Simulation summary

compound; space group; system; functional; remark; magnetic moment [μB per atom]; expt.
Dy2CN2O2; P-3m1; on the lattice of La2CN2O2; MS0; -; 1.43; -
CaCoCu2; R3m; -; PBEsol+SOC; -; 0.27; -
Fe3Ir; Pm-3n; -; r2SCAN-L; -; 2.24; -
Ba2V3O9; P21; -1% biaxial strain in the (001) plane; BEEF-vdW; -; 0.07; -
Co2AgGa2; P-3m1; -; DFT (PBEsol); -; 0.05; -
FeCo4Mn; P6/mmm; -2.4% uniaxial strain along [0001]; DFT-LDA; -; 0.05; -
Heusler FeCo2Ge; Fm-3m; +2.4% uniaxial strain along [110]; DFT (PBEsol); -; 1.35; unstrained FeCo2Ge (L2_1, Fm-3m): saturation moment per atom = 1.43 μB
Mn9CoPt2; P-3m1; -; DFT (PBEsol); not the ground state; 0.27; -
chromium nitride; P-62m; -; HSE06 hybrid DFT; -; 0.67; -
Cu2Co2PtNi; P4/mmm; -; WC; -; 0.67; -
Cu2MnSnS4; I-4; on the lattice of Cu2MgSnS4; HSE06 hybrid DFT; -; 0.62; unstrained Cu2MnSnS4 (I-42m): saturation moment per atom = 0.5875 μB (in a saturating field, 1.4 K, vibrating-sample magnetometry)
RbCeS2; R-3m; +2.4% uniaxial strain along [1-100], other dimensions held; DFT (PBEsol); -; 0.25; -
L10 CoPt; P4/mmm; -; rSCAN; -; 1.26; net moment = 1.2 μB/atom
trirutile nickel tantalate; -; -; optB88-vdW; -; 0.22; -
VCu4; C2/m; -; HISS; not the ground state; 0.00; -
CsErTe2; R-3m; -; r2SCAN meta-GGA; "not the ground state; doubtful: the cell isn't fully relaxed"; 0.75; -